Computed values

Q: What does GGA-PBEsol give for AlCTa₂ (R-3m)?
A: The volume is 14.4 Å³/atom.

Task: estimate the PET-OMat-S (machine-learned potential) result for Al₂FeMnSn₂ (P-4m2).
Answer: bulk modulus B_0 78 GPa

Task: estimate the DFT-LDA result for a 2D form of CoFeP₂S₆ (C2) (1 layer).
Answer: magnetic moment per atom 0.52 Bohr magnetons per atom

Q: What does vdW-DF-cx give for the (110) surface plane of CrS₂ (I-42d) (9.0 Å film)?
A: The electron work function is 5.57 eV.

Q: What does GGA-PBEsol give for S₂SeZn₃ (R3)?
A: The a-axis length is 6.667 Å and the c lattice constant is 18.97 Å.

Q: What does GGA-PBEsol give for the (0001) surface plane of ilmenite-type MnNiO₃ (R-3) (18.2 Å film) (remark: not the ground state; doubtful)?
A: The highest spin magnetic moment among all atomic sites is 2.848 Bohr magnetons.

Q: What does HSE give for Mg₆SeTe₅ (P3m1)?
A: The calculated largest gap near E_F is 2.813 eV and the calculated highest occupied to lowest unoccupied eigenvalue gap is 2.813 eV.

Task: estimate the DFT-LDA result for the (10-10) surface plane of Fe₂Ni (P-3m1) (10.1 Å film).
Answer: mean NN distance 2.312 Å, extent of the slab's atomic coordinates along the surface normal 8.796 Å and shortest nearest-neighbor distance 2.240 Å

Q: What does TPSS give for the (010) surface of GeSnO4 (Cmmm) (13.3 Å film)?
A: The conduction band minimum below the vacuum level is 6.20 eV.

Q: What does GGA-PBE give for Si substituting for Al in a sheet of AlBP2 (1 in 8)?
A: The valence band maximum below the vacuum level is 3.74 eV.

Q: What does GGA-PBE give for theta-NTa (P-6m2)?
A: The a-axis length is 2.950 Å and the c lattice constant is 2.898 Å.
In experiments on it, a = 2.934, c = 2.883 Å (powder XRD refinement).

Q: What does HSE06@PBE give for InGaSe2 (P63mc)?
A: The calculated direct gap E_g,dir is 1.062 eV.

Task: estimate the AM05 result for Cl₅IK₂Re (I4mm) (remark: doubtful).
Answer: direction-averaged hole mass m_h (harmonic mean) 1.817 m_e

Q: What does GGA-PBEsol give for the (110) surface plane of Ni₃Pd (Pmmm) (6.2 Å film)?
A: The surface energy σ is 2.00 J/m^2.

Q: What does DFT-LDA give for CN₇Si₆ (Pm) (close pair) (remark: doubtful: it includes the strain energy of another functional's geometry)?
A: The binding energy E_b of the defect pair (negative for attraction) is -0.076 eV.

Task: estimate the GGA-PBE result for Hf3VO8 (Cm) (remark: doubtful).
Answer: CBM effective mass 4.28 m_e

Task: estimate the HSE result for the (10-10) surface plane of 2H-AlP (6.7 Å film).
Answer: valence band maximum below the vacuum level 6.26 eV

Task: estimate the PBE+D3(BJ) result for substitutional Sn on the Ga site in cubic GaSb (1 in 16) (remark: doubtful: it includes the strain energy of another functional's geometry).
Answer: substitution energy 0.90 eV

Task: estimate the revPBE result for substitutional Bi on the Ti site in GeMg₂O₆Ti (R3) (1 in 4).
Answer: cell spin magnetic moment 1 Bohr magnetons and highest spin magnetic moment among all atomic sites 0.189 Bohr magnetons

Task: estimate the DFT-LDA result for a neutral Ga antisite on the As site (site 2 of 2) in AsGa₂P (R3m) (32-atom cell).
Answer: mean outward displacement of first-shell atoms from the defect site 0.001 Å and max. displacement of host atoms 0.053 Å

Task: estimate the GGA-PBE result for Si₆Ta₂Zr (C222).
Answer: electronic density of states near the Fermi level (within about 0.2 eV) 0.227 states/eV per atom, shear modulus (VRH average) 132.2 GPa, VRH Young's modulus 313.6 GPa, VRH Poisson's ratio 0.185, longitudinal sound velocity v_l (polycrystalline) 6.750 km/s and polycrystalline transverse sound velocity 4.195 km/s

Task: estimate the r²SCAN result for substitutional B on the C site (next to 2 Hf and 4 Zr) in C₂HfN₃Zr₄ (Cm) (1 in 6).
Answer: electronic density of states near the Fermi level (within about 0.4 eV) 0.236 states/eV per atom

Q: What does DFT-LDA give for a neutral Ag interstitial in Ag3As (P63/mmc) (24-atom cell)?
A: The electronic density of states near the Fermi level (within about 0.4 eV) is 0.274 states/eV per atom.

Q: What does GGA-PBEsol give for Al4P3Sb (R3m)?
A: The electronic density of states near the Fermi level (within about 0.2 eV) is 0.047 states/eV per atom.

Task: estimate the PET-OMat-S (machine-learned potential) result for C49 Si₂Zr.
Answer: volume 16.8 Å³/atom
Measurements on it find a volume of 16.79 Å³/atom (diffraction).

Q: What does PET-OMAD-S (machine-learned potential) give for diamond cubic Si (Fd-3m)?
A: The maximum phonon frequency at Γ (simulation cell) is 506.0 cm^-1.

Task: estimate the PBE0@PBE result for the (0001) surface plane of quartz (O₂Si) (P3₂21) (5.5 Å film).
Answer: calculated direct gap E_g,dir 6.312 eV
Measurements on bulk O2Si (P42/mnm) find an optical gap of 8.75 eV (single crystal, 290 K, optical absorption threshold).

Task: estimate the GGA-PBE result for a neutral F interstitial in MgCdZn4O6 (P1) (24-atom cell) (remark: doubtful: the moment doesn't fit the electron count, so bands are partly filled on this k-mesh).
Answer: cell spin magnetic moment 0.641 Bohr magnetons and highest spin magnetic moment among all atomic sites 0.086 Bohr magnetons

Q: What does B3LYP give for the (110) surface plane of Cd₂O₇V₂ (C2/m) (16.6 Å film)?
A: The conduction band minimum below the vacuum level is 4.05 eV.

Q: What does DFT-LDA give for CdInO₄Sc (R3m) (remark: doubtful: it includes the strain energy of another functional's geometry)?
A: The heat of formation is -2.28 eV per atom.

Task: estimate the r²SCAN result for the (001) surface of rock-salt BaS (Fm-3m) (16.1 Å film).
Answer: surface energy σ 0.37 J/m^2

Task: estimate the GGA-PBEsol result for the (010) surface of HfTi2NbN4 (C2/m) (6.1 Å film).
Answer: electronic density of states near the Fermi level (within about 0.2 eV) 0.515 states/eV per atom